C$_6$H$_6$N$_4$O$_2$ (P-1)
functional: rVV10
remark: doubtful: the cell isn't fully relaxed
theoretical E$_g$ (direct): 2.416 eV

Ru$_6$PtNi$_2$ (P-3m1), external pressure of 6 GPa
functional: PET-OMat-S (machine-learned potential)
cell volume per atom: 13 Å³/atom

Na$_9$NTe$_3$ (Pm-3m)
functional: DFT (PBEsol)
ν$_H$: 0.255
polycrystalline longitudinal elastic wave velocity v$_l$: 3.802 km s⁻¹
transverse acoustic velocity v$_T$ in polycrystalline form: 2.182 km s⁻¹
Debye temperature (elastic): 245.4 K

V$_6$CO$_2$ (P-31m)
functional: r2SCAN meta-GGA
elastic modulus C$_{33}$: 368.5 GPa
elastic modulus C$_{44}$: 125.9 GPa
ν$_H$: 0.334
polycrystalline longitudinal elastic wave velocity v$_l$: 7.864 km s⁻¹
transverse acoustic velocity v$_T$ in polycrystalline form: 3.923 km s⁻¹
Debye temperature (elastic): 596.4 K

CuCNS (P6$_3$mc)
functional: HSE06 hybrid DFT
theoretical VBM–CBM gap: 3.2 eV
measured: band gap 3.6 eV

ordered Sn$_{0.5}$Ge$_{0.5}$O$_2$ (I-4m2)
functional: DFT (PBEsol)
bulk elastic modulus: 164 GPa

IrNi$_3$Cu$_6$Al$_2$ (P3m1)
functional: DFT (PBEsol)
DOS near E$_F$ (about ±0.4 eV): 0.534 states/eV per atom

TaCrW (P-4m2)
functional: revTPSS
DOS near E$_F$ (about ±0.4 eV): 0.923 states/eV per atom

Zn$_3$SeTe$_2$ (Cc)
functional: r2SCAN meta-GGA
E$_f$: -0.6 eV/atom

Pt$_3$AuSn$_8$ (R-3)
functional: PET-MAD-S 1.6 (machine-learned potential)
bulk elastic modulus: 89 GPa

C$_4$Te$_6$ (P2$_1$/c)
functional: DFT (PBEsol)
remark: doubtful: it includes the strain energy of another functional's geometry
E$_f$: 0.9 eV/atom

Co4Al3Si (P4/mmm), at 10 GPa
functional: MS-B86bl
DOS near E$_F$ (about ±0.2 eV): 0.306 states/eV per atom
spin polarisation near the Fermi level: 62.46 %
highest spin moment of any atom: 0.617 Bohr magnetons

Au$_2$CuSn (Fm-3m)
functional: PET-MAD-S 1.6 (machine-learned potential)
cell volume per atom: 18 Å³/atom

WRuCo (P63/mmc)
functional: PET-OMat-S (machine-learned potential)
remark: without LO-TO splitting
top zone-centre optical mode: 265 cm⁻¹

cubic perovskite BaZrO$_3$, under biaxial strain of -2% in the (110) plane
functional: r2SCAN meta-GGA
lowest optical-branch frequency at the BZ center (negative for an imaginary mode): 94.15 cm⁻¹
mean high-frequency relative permittivity: 4.492
long-wavelength refractive index n$_∞$ averaged over polarisation directions: 2.119
measured: unstrained BaZrO3 (Pm-3m): electronic permittivity 4

Cd4Zn2S3Te3 (Cm)
functional: Stillinger-Weber (force field)
cell volume per atom: 27 Å³/atom

Mg$_2$TlAl$_2$ (P2/m)
functional: r2SCAN meta-GGA
theoretical VBM–CBM gap: 0.0 eV

MnNi2Li (Fm-3m)
functional: DFT (PBEsol)
remark: doubtful
DOS near E$_F$ (about ±0.2 eV): 0.363 states/eV per atom

Zr5TaRu8Ga2 (P2/m), +1.6% biaxial strain in the (100) plane
functional: r2SCAN meta-GGA
DOS near E$_F$ (about ±0.4 eV): 0.291 states/eV per atom
energy relative to the unstrained structure: 8.319 meV per atom
mean in-plane stress (negative in compression): 5.050 GPa

La4Ag2MgGa (R-3m)
functional: r2SCAN meta-GGA
E$_f$: -0.3 eV/atom

Fe$_2$NiZnN (P4/mmm)
functional: PBEsol+DMFT
max. long-lived d moment (PM state): 1.455 Bohr magnetons
maximum instantaneous local moment of a d shell: 2.151 Bohr magnetons
m*/m$_{band}$: 3.379

N (P63/mmc)
functional: HSE06+D3
a-axis length: 3.667 Å
ρ: 1.076 g/cm^3
average nearest-neighbour interatomic distance: 1.102 Å
d$_{min}$(N–any atom): 1.102 Å
measured: a = 4.03, c = 6.57 Å (β), density 0.982 g/cm³ (β, hcp, 45 K, X-ray diffraction)

TiRuAl$_2$ (F-43m)
functional: WC
theoretical E$_g$ (direct): 0.487 eV

BaHSeI (P6$_3$mc), fixed BaHSI cell
functional: r2SCAN meta-GGA
average nearest-neighbour interatomic distance: 2.353 Å
average distance from the Se site to its first coordination shell: 1.460 Å